orthorhombic indium oxide (In<sub>2</sub>O<sub>3</sub>) [Pbca], ε<sub>biax</sub> = +3% in the (001) plane
functional: DFT (PBE)
calculated E<sub>g</sub>^dir: 0.601 eV
lab value: unstrained In2O3 (Ia-3): band gap 2.7 eV

monoclinic Ga<sub>2</sub>Al<sub>2</sub>SiO<sub>8</sub> [Cm], ε<sub>biax</sub> = +1.5% in the (001) plane
functional: HSE06@PBE
calculated E<sub>g</sub>^dir: 5.120 eV

wurtzite InAs [P63mc]
functional: mBJ
calculated E<sub>g</sub>^dir: 0.677 eV
lab value: InAs (wurtzite, P63mc): band gap 0.48 eV (nanostructure, 10 K, polarized photocurrent spectroscopy)

monoclinic InGa<sub>3</sub>Al<sub>2</sub>N<sub>6</sub> [Cm]
functional: revTPSS
calculated E<sub>g</sub>^dir: 1.546 eV

Ga2AlN3 [P3m1], -3% uniaxial strain along [11-20]
functional: DFT (PBE)
calculated E<sub>g</sub>^dir: 2.244 eV
lab value: Ga2AlN3 (alloy, P63mc): band gap 4.09 eV (film, photoluminescence peak)

orthorhombic zirconium silicate (ZrSiO<sub>4</sub>) [Cmmm]
functional: GW (G0W0 from PBE)
calculated E<sub>g</sub>^dir: 3.097 eV

Zn2SeTe [P3m1]
functional: HSE06@PBE
calculated E<sub>g</sub>^dir: 1.326 eV
lab value: ZnSe0.5Te0.5 (alloy, F-43m): band gap 2.3 eV

alpha-germanium nitride, ε<sub>biax</sub> = -1% in the (0001) plane
functional: HSE06@PBE
calculated E<sub>g</sub>^dir: 4.002 eV

trigonal ordered W<sub>0.75</sub>Mo<sub>0.25</sub>S<sub>0.5</sub>Se<sub>1.5</sub> [P3m1]
functional: DFT-LDA
calculated E<sub>g</sub>^dir: 1.268 eV

monoclinic SnPbSSe [Pm], uniaxial strain ∥ [010]: -0.75%
functional: B3PW91
calculated E<sub>g</sub>^dir: 1.819 eV

orthorhombic Ba<sub>3</sub>HfTi<sub>2</sub>O<sub>9</sub> [Amm2], uniaxial strain ∥ [001]: +2%
functional: DFT (PBEsol)
calculated E<sub>g</sub>^dir: 2.696 eV

orthorhombic SnSi<sub>2</sub>O<sub>6</sub> [C222], at 7.5 GPa
functional: PBE0@PBE
calculated E<sub>g</sub>^dir: 5.873 eV

monoclinic ordered Ge<sub>1.5</sub>Si<sub>1.5</sub>N<sub>4</sub> [Cc], ε<sub>biax</sub> = +2.4% in the (001) plane
functional: DFT (PBE)
calculated E<sub>g</sub>^dir: 2.740 eV

orthorhombic ordered Si<sub>0.25</sub>Ge<sub>0.75</sub>O<sub>2</sub> [Immm], ε<sub>biax</sub> = +3% in the (001) plane
functional: DFT-LDA
calculated E<sub>g</sub>^dir: 1.451 eV

ordered In<sub>0.5</sub>Ga<sub>0.5</sub>Se, isolated sheet, biaxially strained in plane by -1.5%
functional: r2SCAN meta-GGA
calculated E<sub>g</sub>^dir: 2.172 eV

γ-bismuth stannate, at 3 GPa
functional: HSE06@PBE
calculated E<sub>g</sub>^dir: 4.152 eV